HSE06 run on Ni3Cu3Co2 (space group Pm) finished: magnetization M = 0.75 μ_B/atom
TM run on Co3Ru3WTi (space group P-4m2) (remark: doubtful: it includes the strain energy of another functional's geometry) finished: formation energy per atom = -0.12 eV per atom
TASK run on In2PdY6 (space group P-62m), under +1.2% shear between [1-100] and [11-20] finished: calculated band-gap energy = 0.00 eV
PET-OMat-S (machine-learned potential) run on Fe2MnSi (space group P42/mmc) finished: volume = 10.8 Å3/atom; vs experimental value: Fe2MnSi (Fm-3m): volume 10.92 Å³/atom (diffraction)
r²SCAN run on TlAg2 (space group Cmcm) finished: bulk modulus B = 42 GPa
r²SCAN run on IrSn (space group P21/c) finished: DOS near E_F (about ±0.2 eV) = 0.143 states/eV per atom
PBEsol run on AgCs2SbF6 (space group Fm-3m), same cell size and shape as Cs2KSbF6 finished: photon energy at which the absorption coefficient reaches 10 μm⁻¹ = 2.792 eV, R(589 nm) = 10.71 %, refractive index n (λ = 589 nm) = 1.973, k (589 nm) = 0.000, refractive index n (λ = 193 nm) = 1.620, k (193 nm) = 0.215
r²SCAN run on HgAg2SiS2Te2 (space group C2) finished: harmonic average of the effective mass of holes over crystal directions = 0.848 m_e
HISS run on C7H4Cl2O (space group P21), +1.5% equibiaxial strain in (001) finished: average electron effective mass = 3.45 m_e
r²SCAN run on Sc4Ca3O9 (space group R3) finished: volume = 13.0 Å3/atom
PET-OMat-S (machine-learned potential) run on Cu2ZnGeS4 (CZGS) (space group Ama2) finished: transverse elastic wave velocity in the polycrystal = 2.845 km s⁻¹, Debye temperature from elastic constants = 354.2 K; vs experimental value: Cu2ZnGeS4 (I-42m): Debye temperature 340 K (polycrystal, from elastic constants, from ultrasonic pulse-echo speeds of sound)
r²SCAN run on ordered Hf0.5Zr0.5SiO4 (space group Pm) finished: average Si-site bond length (5 nearest neighbors) = 1.732 Å
r²SCAN run on NiF3 (nickel(III) fluoride) (space group Pm-3m), same cell size and shape as TiF3 finished: bulk modulus B = 29 GPa
MACE-MPA-0 (machine-learned potential) run on AlZn2Ba4 (space group R-3m) (remark: without LO-TO splitting) finished: top zone-centre optical mode = 151 cm⁻¹
HSE06 run on GaMn6Ge (space group P4/mmm), +1% equibiaxial strain in (100) (remark: doubtful) finished: elastic strain energy = 1.313 meV atom⁻¹, average in-plane stress (σ_xx + σ_yy)/2 (tensile > 0) = 1.229 GPa
PBEsol run on SnHg3STe3 (space group P3m1) finished: crystallographic density D_x = 7.148 g/cc, mean nearest-neighbor separation = 2.761 Å, lattice constant a = 4.682 Å, cell length c = 13.89 Å, average Hg-site bond length (4 nearest neighbors) = 2.820 Å